Computed values

1. Co2Pd (P-3m1), +0.75% uniaxial strain along [0001]: PBE magnetic moment 1.3 Bohr magnetons per atom
2. wurtzite ZnS: PET-OMAD-S (machine-learned potential) average volume per atom 19 Å³/atom [experiment: volume 19.81 Å³/atom (diffraction)]
3. Nb5HfC3N3 (Cm, monoclinic): r2SCAN enthalpy of formation -1.1 eV atom⁻¹
4. TaVO4 (Cmmm, orthorhombic), +0.5% (100) biaxial strain: PBE average volume per atom 11 Å³/atom